Simulation summary

formula	symmetry	theory	volume [Å³ per atom]	experiment
Ag2HgS2	C2/m	r²SCAN+D4	23.1	Ag2HgS2 (P21/c): volume 20.34 Å³/atom (diffraction)
WC	P6_3/mmc	DFT-r2SCAN	10.5	WC (P-6m2): volume 10.32 Å³/atom (diffraction)
KBaGaTe5	I4/mcm	r²SCAN+rVV10	33.9	-
ordered Zr0.5Ti0.5Te2	P2/m	r²SCAN+D4	29.6	-
Mg2CoH5	Cmcm	DFT-r2SCAN	8.0	-
Ca2Fe2O5	Pmc2_1	r²SCAN+U	12.6	Ca2Fe2O5 (Pnma): volume 12.46 Å³/atom (diffraction)
Sr2MnOF5	C2/m	r²SCAN+U	12.8	-
YPdZn2	Pmmn	DFT-r2SCAN	18.5	-
MoP2O8	C2	r²SCAN+U	12.6	-
LaAuO	R-3m	DFT-PBE	21.7	-
NiPCl8	F-43m	r²SCAN+rVV10	27.1	-
CsFeScTe3	Cmcm	r²SCAN+rVV10	33.0	-
clinopyroxene NaTiSi2O6	-	DFT-PBE	11.2	volume 10.93 Å³/atom (215 K, diffraction)
Tl2MgF4	I4/mmm	DFT-HSE06	17.2	-
TiW2Ni2Ir5	Amm2	DFT-r2SCAN	13.9	-
WTe2I	Pmmn	r²SCAN+rVV10	29.7	-
Mn3Cl8	C2/m	r²SCAN+U+rVV10	22.2	-
Rb4Pb3P4S15	P1	DFT-PBEsol	27.4	-
MgRu	Pm-3m	DFT-PBE	15.3	-
Sr2NiPoO6	P2_1/c	r²SCAN+U	13.2	-
NaCu4S4	P-3m1	DFT-r2SCAN	16.8	-
LaPd2Al3	P6/mmm	DFT-r2SCAN	18.6	volume 18.51 Å³/atom (diffraction)
LaFeReO6	P1	DFT-r2SCAN	12.8	-
Li2NiH4	I4/mmm	DFT-r2SCAN	8.3	-
LiLaTi2O6	Pmma	DFT-r2SCAN	11.3	-
CaNi2Al2	I4/mmm	DFT-r2SCAN	17.1	-
TaIr4Cu5	P4/mmm	DFT-PBE	13.6	-
ordered Sr0.5Ca0.5MgSi	P4mm	DFT-r2SCAN	24.5	-
GdCuAs2	I4/mmm	DFT-r2SCAN	19.1	-
Mn4RuPt3	I4/mmm	DFT-PBE	14.1	-
Cu4FeS12	P2/m	DFT-PBE	17.0	-
NaBaAs	P6_3/mmc	r²SCAN+rVV10	29.8	-